Simulation summary

formula	symmetry	case	lab value	theory	remark	maximum zone-center phonon frequency (no LO-TO splitting) [cm⁻¹]
Al5 Co1	Pmmm	-	-	HSE	without LO-TO splitting	438
Hg1 Pb1 Se2	P3m1	-	-	SOGGA11	without LO-TO splitting	149
Ag4 Ca1 P2	Cmmm	under 10 GPa	-	HSE	without LO-TO splitting	494
PtS2Cl2	C2/m	+1.6% uniaxial strain along [010]	-	rVV10	without LO-TO splitting	416
ZnAl₂O₄ spinel	Fd3̄m	(110) biaxial strain, ε = -1%	unstrained ZnAl2O4 (Fd-3m): highest zone-centre phonon = 758 cm⁻¹ (single crystal, Raman)	r2SCAN+D3(BJ)-ATM	without LO-TO splitting	799
InAl3AsBi3	Amm2	-	-	PBEsol+SOC	without LO-TO splitting	311
MgMoN2	P63/mmc	+1.6% uniaxial strain along [11-20]	-	GGA-PBEsol	without LO-TO splitting	775
Cd1 Mg2 S5 Zn2	I4̄m2	(001) biaxial strain, ε = -1.5%	-	GGA-PBEsol	without LO-TO splitting	419
Br1 I1 Pb1	R3̄m	under 1 GPa	-	r2SCAN+D3(BJ)	without LO-TO splitting	141
SbSeBr	R3m	-	-	rev-vdW-DF2	without LO-TO splitting	208
Lu4 Mg1 N2 Ti2 Zn1	I4/mmm	-	-	r²SCAN	without LO-TO splitting	506
RuTi3CN	Amm2	-	-	GGA-PBEsol	without LO-TO splitting	771